Task: estimate the r²SCAN result for MgY4S7 (Cm, No. 8).
Answer: formation energy -2.26 eV per atom

Task: estimate the r²SCAN result for AlGa5Y2 (I4/mmm, No. 139).
Answer: nearest neighbours (Ga–Al) 2.99 Å, nearest neighbours (Ga–Ga) 2.99 Å and nearest neighbours (Y–Ga) 2.99 Å

Task: estimate the r2SCAN+U result for beta-Cu5O8Se2Cl2.
Answer: energy above hull 0.0 meV/atom and density 4.62 g/cm³

Task: estimate the r2SCAN+rVV10 result for SnBeCl4 (Pmn21, No. 31).
Answer: electron density of states mass 4.4 m_e, effective density of conduction states at 300 K 2.3e+20 per cm³, distance to the next conduction band 0.00 eV, hole mass 1.0 m_e, hole density of states mass 1.7 m_e and effective density of valence states at 300 K 5.7e+19 per cm³

Q: What does r²SCAN give for MnPd3Pt3 (R-3)?
A: The shear modulus is 66.6 GPa, the Young's modulus is 180 GPa, the Poisson ratio is 0.35, the density is 15.2 g/cm³, the hydrostatic bulk modulus is 204 GPa and the universal anisotropy index is 0.69.

Task: estimate the r²SCAN result for Pd3Mg4As (R-3m, No. 166).
Answer: electrons per atom (filled shells, Pd 4d) 9.7, band centre from the Fermi level (filled shells, Pd 4d) -3.15 eV, electrons per atom (filled shells, As 4s) 1.9, band centre from the Fermi level (filled shells, As 4s) -11.35 eV, electrons per atom (filled shells, As 4p) 4.5 and band centre from the Fermi level (filled shells, As 4p) -3.75 eV

Q: What does r2SCAN+rVV10 shifted to the HSE06 gap give for C21H16ClNO (P-1, No. 2)?
A: The refractive index at 589 nm (at 20° from a) is 1.74, the refractive index at 589 nm (at 38° from b) is 1.92 and the refractive index at 589 nm (at 43° from c) is 2.19.

Task: estimate the r²SCAN result for Ni4MnLa (Cmmm, No. 65).
Answer: unscreened plasma energy of free electrons 3.90 eV, least unscreened plasma energy over polarisations 3.61 eV, lowest plasmon 8.34 eV, plasmonic quality −ε1/ε2 at 633 nm 0.19, sunlight absorbed by an opaque piece 39 % and daylight through a 10 nm film 23 %

Task: estimate the r²SCAN result for Pd2Ni2Ti2ZrAs4 (Pm, No. 6).
Answer: elastic constant (C44) 62.9 GPa, elastic constant (C55) 60.0 GPa, elastic constant (C66) 76.9 GPa, elastic constant (C15) -3.1 GPa, elastic constant (C25) 4.8 GPa and elastic constant (C35) -8.8 GPa

Task: estimate the r2SCAN+U result for SrMn7O12 (Im-3) (remark: metallic, and in good metals electrons carry most of the heat).
Answer: bulk over shear modulus 2.40, longitudinal sound speed 7.54 km/s, transverse sound speed 3.90 km/s, mean sound speed 4.37 km/s, Debye temperature 599 K and minimum lattice thermal conductivity 1.8 W/(m K)

Q: What does r2SCAN+rVV10 give for C23H16 (P21, No. 4)?
A: The mean Bader charge (C) is -0.04 e and the mean Bader charge (H) is 0.05 e.

Task: estimate the r2SCAN+rVV10 result for recoil-free γ-ray resonance absorption by tin-119 in NH4SnBr3 (ammonium tribromostannate(II)) (P21, No. 4).
Answer: isomer shift against CaSnO3 or SnO2 (Sn) 4.16 mm/s, quadrupole splitting (Sn) 0.33 mm/s, field gradient Vzz (Sn) -3.92 ×10²¹ V/m² and field gradient's asymmetry (Sn) 0.39

Q: What does r²SCAN give for Zr2Ag3 (P4/nmm)?
A: The colour CIELAB (L*) is 78, the colour CIELAB (a*) is 1, the colour CIELAB (b*) is -2 and the colour CIELAB (C*) is 2.

Q: What does r²SCAN give for BiPtMg2 (P4/mmm, No. 123)?
A: The mean Bader charge (Mg) is 1.58 e, the mean Bader charge (Pt) is -2.32 e and the mean Bader charge (Bi) is -0.84 e.

Task: estimate the r²SCAN result for BaCuSi2O6 (Chinese purple) (I4/mmm, No. 139).
Answer: bulk over shear modulus 2.71, longitudinal sound speed 5.50 km/s, transverse sound speed 2.73 km/s, mean sound speed 3.07 km/s, Debye temperature 380 K and minimum lattice thermal conductivity 1.1 W/(m K)

Task: estimate the r2SCAN+rVV10 result for CsAgH2Cl4 (I222).
Answer: electron density of states mass 0.49 m_e, effective density of conduction states at 300 K 8.5e+18 per cm³, distance to the next conduction band 2.09 eV, hole mass 8.5 m_e, hole density of states mass 11 m_e and effective density of valence states at 300 K 8.8e+20 per cm³

Task: estimate the r²SCAN result for BaAg6Si2 (P4/mmm).
Answer: absorption of a small sphere in water (400 to 700 nm) 21 μm²/μm³ and absorption of a small sphere in water (700 to 1350 nm) 6.7 μm²/μm³

Task: estimate the r2SCAN+rVV10 shifted to the HSE06 gap result for Sr3Ba3As2P4 (P-62m, No. 189).
Answer: theoretical onset above band gap 0.70 eV, onset of direct absorption at 10 per μm 2.04 eV and efficiency of an ideal solar cell 0.5 μm thick by direct absorption 14.5 %

Q: What does r2SCAN+U give for Mn2CeBa3O9 (P-3m1, No. 164)?
A: The distance to the next valence band of its spin is 0.01 eV.

Task: estimate the r²SCAN result for NbNa3F8 (C2/c, No. 15).
Answer: field gradient Vzz (Nb) 7.85 ×10²¹ V/m², field gradient's asymmetry (Nb) 0.54, quadrupole coupling size (Nb) 60.8 MHz and highest NQR line (Nb) 9.89 MHz

Q: What does r²SCAN give for LaSn3 (lanthanum tristannide) (P63/mmc, No. 194)?
A: The volume is 28.1 Å³ per atom.
In experiments on LaSn3 (Pm-3m), the volume is 27.17 Å³/atom (diffraction).

Q: What does r2SCAN+rVV10 give for Y3BiTe (Pnma)?
A: The electrons per atom (filled shells, Y 4d) is 2.2, the band centre from the Fermi level (filled shells, Y 4d) is -2.05 eV, the electrons per atom (filled shells, Bi 6s) is 1.6, the band centre from the Fermi level (filled shells, Bi 6s) is -11.54 eV, the electrons per atom (filled shells, Bi 6p) is 3.8 and the band centre from the Fermi level (filled shells, Bi 6p) is -3.06 eV.

Task: estimate the r2SCAN+rVV10 result for PaRb2Br4Cl2 (C2/m, No. 12).
Answer: sizes of spin moments (with spin-orbit coupling, Pa) 0.85 μB and net spin moment (with spin-orbit coupling) 0.94 μB per formula unit

Q: What does r²SCAN give for MoTa2 (Cmcm, No. 63)?
A: The states at Fermi level with spin-orbit coupling is 0.77 per eV per atom.